DFT results

1. half-Heusler YPtSb: r²SCAN E_form -1.4 eV/atom
2. Bi2O2Se (I4/mmm), neutral Bi vacancy, 25-atom cell: PW91 (remark: doubtful: the moment doesn't fit the electron count, so bands are partly filled on this k-mesh) total spin magnetic moment of the cell 1.329 μ_B, maximum local spin moment 0.147 μ_B
3. Heusler MnRh2Ge(110) slab, film thickness 4.3 Å: PW91 (remark: doubtful: it includes the strain energy of another functional's geometry) surface energy 1.5 J/m²
4. InAlSeTe (P3m1), sheet, 2 layers: optB88-vdW (remark: doubtful) ionisation energy 4.9 eV
5. Ti2PtNiSi2 (Pmn21), Ag_{Pt}, 1 out of 4: AM05 (remark: doubtful: it includes the strain energy of another functional's geometry) substitutional energy 2.5 eV
6. TaW2MoS8 (P-6m2), As_{S} (site 4 of 4), 1 out of 24: GFN1-xTB (tight binding) DOS within ~0.4 eV of EF 0.277 states/eV per atom
7. CdZn2S2Se(100) slab (Imm2), film thickness 4.0 Å: revPBE electron affinity 2.9 eV
8. Y2O3 (Pccn): r²SCAN average volume per atom 15 Å³/atom [lab value: Y2O3 (Ia-3): volume = 14.81 Å³/atom (diffraction)]
9. SnGeTeSe, sheet: PBEsol mixing energy relative to isostructural SnGeSe2 and SnGeTe2 sheets 12.51 meV/atom
10. cubic BaTiO3: PET-MAD-S 1.6 (machine-learned potential) K0 169 GPa [lab value: bulk modulus = 200 GPa (cubic perovskite)]
11. GeCu2O4 (Fddd), Al_{Ge}, 1 out of 4: PBEsol substitutional energy -2.5 eV
12. MgCdZnO3 (P3m1): LDA (remark: doubtful) directional harmonic mean hole mass ⟨1/mh*⟩⁻¹ 1.156 m₀
13. zincite (ZnO), (10-10) face, film thickness 5.7 Å: PBE+D3(BJ) ionisation energy 5.8 eV [lab value: ionisation energy = 8 eV ((10-10) face)]
14. Si3CGe2 (P3m1): PET-OMat-S (machine-learned potential) E_form 0.3 eV/atom
15. MoTaS4 (P-6m2), V_{Mo}^×, relative to the pure elements, supercell of 24 atoms: rev-vdW-DF2 formation energy E_f 6.6 eV
16. ordered Ba0.5Sr0.5Zr0.5Ti0.5O3 (Pmmm): PBE (remark: doubtful: it includes the strain energy of another functional's geometry) E_form -3.2 eV/atom